PET-OMat-S (machine-learned potential) run on GaAl2N3 (C222) finished: cell volume per atom = 11.0 Å^3/atom
DFT (PBE) run on orthorhombic NiCuCo2 (Cmmm) finished: cell volume per atom = 11.2 Å^3/atom
DFT (PBE) run on monoclinic Ti3ZrSi4 (Pm), biaxial ε∥ = +1.2%, (100) plane finished: cell volume per atom = 16.0 Å^3/atom
MACE-MPA-0+D3(BJ) (machine-learned potential) run on Sn2GeSiO8 (C2), -1.5% biaxial strain in the (001) plane finished: cell volume per atom = 15.8 Å^3/atom
BLYP run on cubic titanium(II) hydride finished: cell volume per atom = 7.5 Å^3/atom; vs measured: volume = 7.42 Å³/atom (diffraction)
r2SCAN meta-GGA run on HfW2TiO8 (Pm), at 8 GPa finished: cell volume per atom = 11.0 Å^3/atom
DFT (PBEsol) run on cubic tantalum monoarsenide (F-43m) finished: cell volume per atom = 23.6 Å^3/atom
GFN1-xTB (tight binding) run on orthorhombic SiGe (Imm2), biaxial ε∥ = -0.75%, (100) plane finished: cell volume per atom = 22.9 Å^3/atom
r2SCAN meta-GGA run on tetragonal Ge2Si (I4/mmm) finished: cell volume per atom = 19.0 Å^3/atom
SevenNet-l3i5 (machine-learned potential) run on orthorhombic diniobium pentoxide (Pbam) (remark: doubtful: it relaxed to a cell whose proportions differ from the given one's by over 8%) finished: cell volume per atom = 18.6 Å^3/atom; vs measured: Nb2O5 (C2/c): volume = 11.91 Å³/atom (diffraction)
PET-OMat-S (machine-learned potential) run on hexagonal Mo7WN8 (P-6m2), under uniaxial strain of +1% in the [0001] direction finished: cell volume per atom = 10.2 Å^3/atom
DFT (PBE) run on tetragonal Ruddlesden-Popper Sr3Hf2O7 (I4/mmm), +2.4% uniaxial strain along [110] finished: cell volume per atom = 15.1 Å^3/atom